First-principles data

## Si7Ge in P-42m, under +2.4% of biaxial strain in the (001) plane
DFT (PBEsol) results
lattice constant a: 5.592 Å
lattice constant c: 5.354 Å

## In2Al4P3As3 in Cm, Si on the P site (next to 1 Al and 3 In), x_Si = 16.7%
DFT (r2SCAN) results
lattice constant a: 13.43 Å
lattice constant b: 4.008 Å
lattice constant c: 11.61 Å
mean distance from the doped site to its 4 nearest neighbours: 2.522 Å
change in volume per atom: 0.747 %

## mercury sulfide (HgS) in P3221, Sb on the S site, 1 of 12 replaced
DFT (PBE) results
lattice constant a: 4.534 Å
lattice constant c: 9.780 Å
mean distance from the doped site to its 2 nearest neighbours: 2.687 Å
change in volume per atom: 2.211 %

## galena (PbS) in Fm-3m, P substituting for S, 1 in 16
DFT (PBE) results
lattice constant a: 5.994 Å
mean distance from the doped site to its 6 nearest neighbours: 2.939 Å
change in volume per atom: -0.757 %

## InAl5N6 in P3m1, C on the N site (site 4 of 6), x_C = 5.56%
DFT (LDA) results
lattice constant a: 3.149 Å
lattice constant c: 15.48 Å
mean distance from the doped site to its 4 nearest neighbours: 2.038 Å
change in volume per atom: 0.473 %

## NASICON-type RbSn2P3O12, Bi on the Sn site (site 2 of 2), 1 of 4 replaced
DFT (PBEsol) results
lattice constant a: 8.428 Å
lattice constant c: 24.32 Å
mean distance from the doped site to its 6 nearest neighbours: 2.240 Å
change in volume per atom: 2.511 %

## In2GaAlSb4 in P-4m2, Mg on the Ga site, 1 of 4 replaced
DFT (r2SCAN) results
lattice constant a: 4.500 Å
lattice constant c: 12.82 Å
mean distance from the doped site to its 4 nearest neighbours: 2.778 Å
change in volume per atom: 1.101 %

## rock-salt ScP in Fm-3m
DFT (PBEsol) results
lattice constant a: 5.254 Å
observed: a = 5.309 Å (NaCl type, 298 K)

## KH2N in P21/m
DFT (r2SCAN) results
lattice constant a: 4.541 Å
lattice constant b: 3.748 Å
lattice constant c: 6.156 Å
observed: a = 4.586, b = 3.904, c = 6.223 Å (on the paper's own axes)

## CuIn2O4 in I41/amd
DFT (PBEsol) results
lattice constant a: 6.301 Å
lattice constant c: 8.914 Å

## InGa2N3 in P63mc, Mn on the Ga site (site 1 of 2), 1 of 12 replaced
DFT (PBE) results
lattice constant a: 3.348 Å
lattice constant c: 16.33 Å
mean distance from the doped site to its 4 nearest neighbours: 2.004 Å
change in volume per atom: 0.243 %

## WC-type niobium nitride, Zr on the Nb site, 1 of 18 replaced
DFT (r2SCAN) results
lattice constant a: 2.962 Å
lattice constant c: 2.878 Å
mean distance from the doped site to its 6 nearest neighbours: 2.273 Å
change in volume per atom: 0.656 %

## CuAlGe2P4 in I-4, Zn on the Al site, 1 of 4 replaced
DFT (PBE) results
lattice constant a: 5.434 Å
lattice constant c: 10.86 Å
mean distance from the doped site to its 4 nearest neighbours: 2.374 Å
change in volume per atom: -0.202 %

## rock-salt cesium chloride, Se on the Cl site, 1 of 16 replaced
DFT (PBE) results
lattice constant a: 7.101 Å
mean distance from the doped site to its 6 nearest neighbours: 3.636 Å
change in volume per atom: 1.082 %

## Si2GeSn in P-4m2, Pb substituting for Sn, under +2.4% of biaxial strain in the (001) plane, 25% Pb
DFT (LDA) results
lattice constant a: 4.144 Å
lattice constant c: 5.670 Å
mean distance from the doped site to its 4 nearest neighbours: 2.605 Å
change in volume per atom: 0.778 %

## Sn2GeSi5 in P-42m
DFT (r2SCAN) results
lattice constant a: 5.735 Å
lattice constant c: 5.780 Å